rev-vdW-DF2 gives HfPdSe₄ (space group P2/m, monoclinic) ((100) plane strained biaxially by +1%) a lattice constant a of 5.810 Å, a lattice constant b of 3.790 Å, a lattice constant c of 6.231 Å, a density of 7.273 g/cm³, a mean distance to the nearest neighbour of 2.592 Å and a shortest distance from Hf to its first shell of neighbours of 2.657 Å.
PBEsol gives ClNRb₄ (space group C2/m, monoclinic) ((001) plane strained biaxially by -2.4%) a lattice constant a of 14.62 Å, a lattice constant b of 4.411 Å, a lattice constant c of 8.286 Å, a density of 2.466 g/cm³, a mean distance to the nearest neighbour of 2.878 Å and a shortest distance from N to its first shell of neighbours of 2.770 Å.
PBEsol gives ordered Sn₀.₁₂₅Si₀.₈₇₅ (space group R3, rhombohedral) a lattice constant a of 9.660 Å, a lattice constant c of 5.699 Å, a density of 3.410 g/cm³, a mean distance to the nearest neighbour of 2.380 Å, a shortest distance from Si to its first shell of neighbours of 2.339 Å and a longest distance from Si to its first shell of neighbours of 2.578 Å.
PBE predicts that N₃Nb₂Ti (space group Immm, orthorhombic) (under uniaxial strain of +1% in the [001] direction) has a lattice constant a of 3.051 Å, a lattice constant b of 4.359 Å, a lattice constant c of 9.427 Å, a density of 7.304 g/cm³, a mean distance to the nearest neighbour of 2.149 Å and a shortest distance from Nb to its first shell of neighbours of 2.186 Å.
PBE predicts that ThCr2Si2-type BaRu2As2 (space group I4/mmm) (-1.5% biaxial strain in the (001) plane) has a lattice constant a of 4.132 Å, a lattice constant c of 12.58 Å, a density of 7.567 g/cm³, a mean distance to the nearest neighbour of 2.637 Å, a shortest distance from Ba to its first shell of neighbours of 3.467 Å and a longest distance from Ba to its first shell of neighbours of 4.423 Å. In experiments on unstrained BaRu2As2 (ThCr2Si2-type tetragonal, I4/mmm), a = 4.152, c = 12.25 Å (300 K, powder XRD).
PBE gives In₄Sn (space group C2/m, monoclinic) ((001) plane strained biaxially by +1.5%) a lattice constant a of 5.705 Å, a lattice constant b of 3.594 Å, a lattice constant c of 13.55 Å, a density of 6.911 g/cm³, a mean distance to the nearest neighbour of 3.294 Å and a shortest distance from In to its first shell of neighbours of 3.291 Å.
PBE gives a nanosheet of Ge₂PtS₃Se₃ a lattice constant a of 3.587 Å, a lattice constant b of 18.37 Å, a mean distance to the nearest neighbour of 2.447 Å, a height between the outermost atoms of 3.079 Å, a shortest distance from Ge to its first shell of neighbours of 2.409 Å and a longest distance from Ge to its first shell of neighbours of 2.579 Å.
PBE gives Al₇Co₄Cu₃ (space group P3m1, trigonal) a lattice constant a of 2.749 Å, a lattice constant c of 28.25 Å, a density of 5.526 g/cm³, a mean distance to the nearest neighbour of 2.472 Å, a shortest distance from Al to its first shell of neighbours of 2.431 Å and a longest distance from Al to its first shell of neighbours of 2.851 Å.
PBE gives rocksalt FNa a lattice constant a of 4.696 Å, a density of 2.692 g/cm³ and a mean distance to the nearest neighbour of 2.348 Å. Experimentally, it has a = 4.61 Å (rocksalt) and a density of 2.79 g/cm³ (cubic, single crystal, 298 K).
PBE predicts that ordered Ba₀.₅Sr₀.₅F₂ (space group Pmn2₁, orthorhombic) has a lattice constant a of 4.007 Å, a lattice constant b of 6.606 Å, a lattice constant c of 7.734 Å, a density of 4.882 g/cm³, a mean distance to the nearest neighbour of 2.525 Å and a shortest distance from Sr to its first shell of neighbours of 2.452 Å.
rev-vdW-DF2 predicts that ordered W₀.₅Mo₀.₅SeTe (space group P3m1, trigonal) (under uniaxial strain of -1.5% in the [112̄0] direction) has a lattice constant a of 3.413 Å, a lattice constant c of 13.63 Å, a density of 8.449 g/cm³, a mean distance to the nearest neighbour of 2.606 Å, a shortest distance from W to its first shell of neighbours of 2.554 Å and a longest distance from W to its first shell of neighbours of 2.730 Å.
LDA gives PtNi6CuAl8 (space group Pmmm) (-1% uniaxial strain along [001]) a lattice constant a of 2.872 Å, a lattice constant b of 5.757 Å, a lattice constant c of 11.51 Å, a density of 7.214 g/cm³, a mean distance to the nearest neighbour of 2.470 Å and a shortest distance from Ni to its first shell of neighbours of 2.444 Å.
PBEsol predicts that wurtzite Si₀.₅Ge₀.₅ (space group P6₃mc, hexagonal) has a lattice constant a of 3.900 Å, a lattice constant c of 6.442 Å, a density of 3.942 g/cm³, a mean distance to the nearest neighbour of 2.393 Å, a shortest distance from Si to its first shell of neighbours of 2.393 Å and a longest distance from Si to its first shell of neighbours of 2.410 Å.
PBE predicts that rock-salt LaSb (space group Fm-3m) has a lattice constant a of 6.546 Å, a density of 6.172 g/cm³ and a mean distance to the nearest neighbour of 3.273 Å. Measurements on it find a = 6.488 Å (NaCl type).
r2SCAN gives Ni2SnBi (space group P-6m2) (at 16 GPa) a lattice constant a of 3.878 Å, a lattice constant c of 14.91 Å, a density of 11.41 g/cm³, a mean distance to the nearest neighbour of 2.502 Å, a shortest distance from Sn to its first shell of neighbours of 2.521 Å and a longest distance from Sn to its first shell of neighbours of 2.567 Å.
PBEsol gives Fe₃Mn₂ (space group Fmmm, orthorhombic) a lattice constant a of 2.759 Å, a lattice constant b of 3.900 Å, a lattice constant c of 19.86 Å, a density of 8.623 g/cm³, a mean distance to the nearest neighbour of 2.389 Å and a shortest distance from Fe to its first shell of neighbours of 2.389 Å.
PBE gives ordered Cs₀.₅Li₀.₅PbCl₃ (space group P4/mmm, tetragonal) (1.5 GPa) a lattice constant a of 5.562 Å, a lattice constant c of 11.20 Å, a density of 3.676 g/cm³, a mean distance to the nearest neighbour of 2.989 Å, a shortest distance from Pb to its first shell of neighbours of 2.733 Å and a longest distance from Pb to its first shell of neighbours of 2.868 Å.
PBEsol gives ordered Sn₀.₂₅Ge₀.₂₅Si₀.₅O₂ (space group Pmmm, orthorhombic) (under uniaxial strain of +1.5% in the [010] direction) a lattice constant a of 2.856 Å, a lattice constant b of 6.292 Å, a lattice constant c of 6.308 Å, a density of 5.500 g/cm³, a mean distance to the nearest neighbour of 1.840 Å and a shortest distance from Ge to its first shell of neighbours of 1.909 Å.
rev-vdW-DF2 gives Ge2BiSbTe5 (space group R3m) a lattice constant a of 4.260 Å, a lattice constant c of 53.77 Å, a density of 6.566 g/cm³ and a mean distance to the nearest neighbour of 2.966 Å.
PBE gives In₂Ir (space group Fddd, orthorhombic) a lattice constant a of 5.409 Å, a lattice constant b of 9.958 Å, a lattice constant c of 18.29 Å, a density of 11.38 g/cm³, a mean distance to the nearest neighbour of 2.764 Å and a shortest distance from Ir to its first shell of neighbours of 2.731 Å.
PBE gives ferroelectric LiO₃Ta (space group R3c, rhombohedral) ((0001) plane strained biaxially by +3.6%) a lattice constant a of 5.380 Å, a lattice constant c of 13.67 Å, a density of 6.858 g/cm³, a mean distance to the nearest neighbour of 1.991 Å, a shortest distance from Li to its first shell of neighbours of 2.208 Å and a longest distance from Li to its first shell of neighbours of 2.321 Å. As measured, unstrained LiO3Ta (R3c) has a = 5.143 Å (298 K). As measured, unstrained LiO3Ta (trigonal, R3c) has a density of 7.45 g/cm³ (single crystal, 298 K).
PBE gives CoF₄Li (space group P2₁/c, monoclinic) (under uniaxial strain of +2% in the [010] direction) a lattice constant a of 5.479 Å, a lattice constant b of 4.831 Å, a lattice constant c of 5.599 Å, a density of 3.492 g/cm³, a mean distance to the nearest neighbour of 1.925 Å and a shortest distance from F to its first shell of neighbours of 1.838 Å. Measurements on CoF4Li (P21/c) find a = 5.435, b = 4.653, c = 5.539 Å (170 K, neutron powder diffraction, on the paper's own axes).
PBEsol predicts that beta-B₄LaO₁₂Sc₃ (space group R32, rhombohedral) has a lattice constant a of 9.832 Å, a lattice constant c of 7.921 Å, a density of 3.824 g/cm³ and a mean distance to the nearest neighbour of 1.536 Å. In experiments on B4LaO12Sc3 (phase not stated), the density is 3.8 g/cm³ (single crystal).
PBE predicts that La2ScAlO6 (space group P4/mmm) (at 4 GPa) has a lattice constant a of 5.501 Å, a lattice constant c of 3.959 Å, a density of 6.178 g/cm³, a mean distance to the nearest neighbour of 2.072 Å, a shortest distance from La to its first shell of neighbours of 2.751 Å and a longest distance from La to its first shell of neighbours of 2.776 Å.
PBE predicts that Ir₂O₈RuW (space group Pmmm, orthorhombic) ((001) plane strained biaxially by -3%) has a lattice constant a of 3.032 Å, a lattice constant b of 6.288 Å, a lattice constant c of 6.672 Å, a density of 10.41 g/cm³, a mean distance to the nearest neighbour of 1.942 Å and a shortest distance from Ru to its first shell of neighbours of 1.898 Å.
PBEsol predicts that ordered Sc₀.₅Al₀.₂₅In₀.₂₅N (space group Pmm2, orthorhombic) ((001) plane strained biaxially by -2.4%) has a lattice constant a of 3.063 Å, a lattice constant b of 4.365 Å, a lattice constant c of 6.313 Å, a density of 5.662 g/cm³, a mean distance to the nearest neighbour of 2.143 Å and a shortest distance from N to its first shell of neighbours of 2.100 Å.
PBE gives PbSnSeTe (space group P4/mmm) a lattice constant a of 4.482 Å, a lattice constant c of 6.303 Å, a density of 6.984 g/cm³, a mean distance to the nearest neighbour of 3.151 Å, a shortest distance from Sn to its first shell of neighbours of 3.151 Å and a longest distance from Sn to its first shell of neighbours of 3.169 Å.
PBE+U gives MnO₈Sr₄Ta (space group Cmmm, orthorhombic) a lattice constant a of 5.723 Å, a lattice constant b of 12.52 Å and a lattice constant c of 5.712 Å.
PBEsol predicts that ordered Sn₁.₅Ge₀.₅SiN₄ (space group Pm, monoclinic) ((010) plane strained biaxially by -1.5%) has a lattice constant a of 8.123 Å, a lattice constant b of 3.200 Å, a lattice constant c of 8.179 Å, a density of 5.317 g/cm³, a mean distance to the nearest neighbour of 1.832 Å and a shortest distance from N to its first shell of neighbours of 1.717 Å.
r2SCAN gives BGa₂P₃ (space group Imm2, orthorhombic) a lattice constant a of 3.608 Å, a lattice constant b of 10.89 Å, a lattice constant c of 5.211 Å, a density of 3.945 g/cm³, a mean distance to the nearest neighbour of 2.113 Å and a shortest distance from B to its first shell of neighbours of 1.978 Å.
PBE gives AsTaTe₄ (space group Cmmm, orthorhombic) (2 GPa) a lattice constant a of 9.563 Å, a lattice constant b of 9.640 Å, a lattice constant c of 3.915 Å, a density of 7.052 g/cm³, a mean distance to the nearest neighbour of 2.765 Å and a shortest distance from As to its first shell of neighbours of 2.820 Å.
PBE+D3(BJ) predicts that AlBNSb (space group Pmm2, orthorhombic) (1.5 GPa) has a lattice constant a of 2.830 Å, a lattice constant b of 5.365 Å, a lattice constant c of 7.975 Å, a density of 4.760 g/cm³, a mean distance to the nearest neighbour of 1.765 Å and a shortest distance from B to its first shell of neighbours of 1.336 Å.